- Cu2HgPbS4 [#121], -1% biaxial strain in the (001) plane: r2SCAN+rVV10 calculated band gap 0.0 eV
- InAlSTe [#6], +1% biaxial strain in the (001) plane, other dimensions held: DFT-HSE06 calculated band gap 1.4 eV
- RbCsK3F5 [#8]: DFT-HSE06 calculated band gap 7.6 eV
- Al2S2Se [#109], on the lattice of Ga2S2Se: DFT-HSE06 calculated band gap 3.9 eV
- CsSiS3 [P-1], -0.75% uniaxial strain along [100]: r2SCAN0 calculated band gap 4.2 eV
- InScGaY2N5 [#8]: HISS calculated band gap 3.1 eV
- GeSi2 [#44]: DFT-HSE06 calculated band gap 1.1 eV
- half-Heusler HfPdSn [#216]: GLLB-SC calculated band gap 0.4 eV
- GaAl3N4 [P-43m], +1.5% biaxial strain in the (001) plane: PBEsol+D3(BJ) calculated band gap 3.1 eV; vs experiment: Al0.75Ga0.25N (alloy, wurtzite, P63mc): band gap 5.25 eV (film, 300 K, deep-UV photoluminescence)
- HfTiOS [#164]: PBEsol+DMFT calculated band gap 0.0 eV
- Ag3Sc2Au2Zn [#115]: DFT-HSE06 calculated band gap 0.0 eV
- AgZnInS3 [#8], on the lattice of AgCdInS3: DFT-HSE06 calculated band gap 1.4 eV
- SrCaZnGa [#216]: DFT-HSE06 calculated band gap 0.0 eV
- In2Al2P3As [P-4m2], on the lattice of In2Ga2P3As: TPSS calculated band gap 1.3 eV
- SiP [R3m]: GW (G0W0@r2SCAN) calculated band gap 1.0 eV; vs experiment: SiP (Cmc21): band gap 1.71 eV
- V3Co2Ir [#12]: DFT-HSE06 calculated band gap 0.0 eV
- Ti2Pt2GePb [R3m]: B3LYP calculated band gap 1.6 eV
- cotunnite hafnium oxide [#62], -2.4% biaxial strain in the (001) plane: DFT-HSE06 calculated band gap 4.9 eV; vs experiment: unstrained HfO2 (amorphous): band gap 5.7 eV (electron energy loss spectroscopy)
- Hg4Zn2S3Se3 [#156]: DFT-HSE06 calculated band gap 0.4 eV
- Ta3Mo4 [R3m]: TM calculated band gap 0.0 eV
- Sc2InAlN4 [Pm], +0.5% biaxial strain in the (010) plane: DFT (LDA) calculated band gap 1.9 eV
- fluorite-type SrCl2 [Fm-3m]: DFT-HSE06 calculated band gap 6.6 eV; vs experiment: band gap 7.5 eV (Cl K and L2)
- HfNbSi2C4 [#156], -1.5% biaxial strain in the (0001) plane: DFT-PBEsol calculated band gap 0.0 eV
- Ge3Si11 [R3m], +2.4% uniaxial strain along [1-100]: DFT-HSE06 calculated band gap 1.0 eV